Task: estimate the r²SCAN, harmonic result for Ni₂GaO₄ [Fd3̄m].
Answer: minimum optical phonon frequency at q = 0 (r2SCAN, imaginary given as negative) 119 cm^-1, r2SCAN frequency of the highest-lying Γ phonon before the LO-TO correction 689 cm^-1, lowest phonon frequency at cell-doubling wave vectors from r2SCAN (negative values denote imaginary modes) 92 cm^-1, phonon ω_min (r2SCAN, negative if imaginary, else 0) 0 cm^-1, upper limit of the r2SCAN phonon spectrum 689 cm^-1 and mode-averaged phonon frequency ω_avg from the r2SCAN meta-GGA 340 cm^-1

Task: estimate the r²SCAN+rVV10 result for the (11-20) surface of CdAl5 [P6/mmm] (remark: perhaps lowered by a distortion).
Answer: surface energy σ 0.57 J m⁻²

Task: estimate the r2SCAN result for SrAg₈Al₄ [I4/mmm].
Answer: mass density 7.12 g cm⁻³, cohesive energy per atom 3.08 eV per atom and density of states at the Fermi level 0.293 per eV per atom

Q: What does PBEsol give for Sc₂RuSi₂ [C2/m]?
A: The modulus of elasticity in shear is 73 GPa and the modulus of elasticity is 184 GPa.

Task: estimate the r²SCAN+rVV10 result for In7AlSe20 [Cm].
Answer: magnetic moment per atom 0.00 μB/atom

Task: estimate the r²SCAN+rVV10 result for LaIn₄ [Imma].
Answer: magnetic moment per atom 0.00 μB/atom

Q: What does r2SCAN give for the (10-10) surface of HfTa2GeC2 [P63/mmc]?
A: The surface energy σ is 1.96 J m⁻².

Task: estimate the r²SCAN+rVV10 result for Ca₄As₃ [Pbam].
Answer: B_0 46 GPa

Q: What does G0W0@r²SCAN give for Ag2CdSiS4 [Pc] (atoms: as cut)?
A: The theoretical G₀W₀ gap is 2.73 eV.
Experiment gives Ag2CdSiS4 (Pmn21) a band gap of 2.56 eV (powder, diffuse reflectance).

Q: What does r2SCAN give for Nb₂Al₃ [Fdd2]?
A: The mean atomic volume is 16.3 Å3/atom.

Task: estimate the r2SCAN result for dilute-limit Nb incorporation in Rh₇Ir₃ [C2/m].
Answer: solution energy of Nb -2.11 eV, E_sol(Nb) at the solubility limit 0.41 eV and ΔV_rel(Nb) 3.6 Å^3

Task: estimate the r2SCAN result for a neutral O vacancy in Sr₈V₆O₁₉ [Amm2] (at the O-rich extreme).
Answer: energy of formation 4.26 eV